Cs2MnTe2 (Ibam): calculated and measured properties

### Volume
| source | value | notes |
|---|---|---|
| measured | 43.20 Å³/atom | diffraction |
| MACE-MPA-0 (machine-learned potential) | 44.86 Å³/atom | calculated |
| GGA-PBE | 44.49 Å³/atom | calculated |
| r2SCAN+rVV10 | 42.77 Å³/atom | calculated |
| GGA-PBEsol | 42.01 Å³/atom | calculated |
| r²SCAN | 44.27 Å³/atom | calculated |